{"compound": "Ga4P2AsSb", "space_group": "Pmm2, No. 25", "method": "HSE06@PBE", "calculated smallest direct gap [eV]": 0.970}
{"compound": "TiFe5Co6", "space_group": "P2/m, No. 10", "method": "LDA", "formation energy [eV/atom]": -0.03}
{"compound": "LiCrSi2O6 pyroxene", "space_group": "C2/c, No. 15", "system": "spins ferromagnetic", "method": "r²SCAN", "formation energy [eV/atom]": -2.79}
{"compound": "strontium selenogallate (SrGa2Se4)", "space_group": "Cccm, No. 66", "system": "+2.4% biaxial strain in the (010) plane", "method": "LDA", "electron effective mass [m_e]": 0.36}
{"compound": "Ga2ScInN4", "space_group": "R3m, No. 160", "method": "PET-MAD-S 1.6+D3(BJ) (machine-learned potential)", "formation energy [eV/atom]": -0.68}
{"compound": "lanthanum scandate (LaScO3)", "space_group": "I4/mcm, No. 140", "method": "r²SCAN", "calculated band gap [eV]": 3.76, "expt.": "LaScO3 (Pnma): band gap = 6.0 eV (onset of optical conductivity)"}
{"compound": "RhCo3", "space_group": "Cmmm", "system": "+1.6% biaxial strain in the (010) plane", "method": "revPBE", "calculated band gap [eV]": 0.00}
{"compound": "ZrPtS2Se2", "space_group": "P2/m, No. 10", "method": "r²SCAN", "remark": "doubtful", "electron effective mass [m_e]": 0.46}
{"compound": "GeSb2STe3", "system": "sheet, -3% uniaxial strain in its plane, at right angles to a shortest lattice vector", "method": "r²SCAN", "remark": "doubtful", "electron affinity [eV]": 4.47}
{"compound": "TiPt2Se6", "space_group": "P-3m1, No. 164", "system": "-1.2% uniaxial strain along [1-100]", "method": "PBE+D3(BJ)", "mean transverse strain [%]": 0.417}
{"compound": "Zr2Ni8AgGa", "space_group": "R3m, No. 160", "system": "-3% biaxial strain in the (0001) plane", "method": "PBE", "volume [Å³/atom]": 12.8}
{"compound": "Mg2Zn4SSe5", "space_group": "P3m1, No. 156", "method": "HSE06@PBE", "calculated band gap [eV]": 2.45}